Simulation summary

- monoclinic Co3NiCu2 (Cm, no. 8), uniaxially strained by +2% along [010]: EAM (force field) volume 11 Å³ per atom
- orthorhombic MnS2 (Pnma, no. 62), (001) biaxial strain, ε = +1.6%: PBEsol volume 16 Å³ per atom; vs observed: unstrained MnS2 (Pa-3): volume = 18.76 Å³/atom (diffraction)
- Si2GeSn (Cm): PET-OMat-S (machine-learned potential) volume 25 Å³ per atom
- trigonal V3Ta3C4 (P-3m1, no. 164), pressure: 5 GPa: PBEsol volume 12 Å³ per atom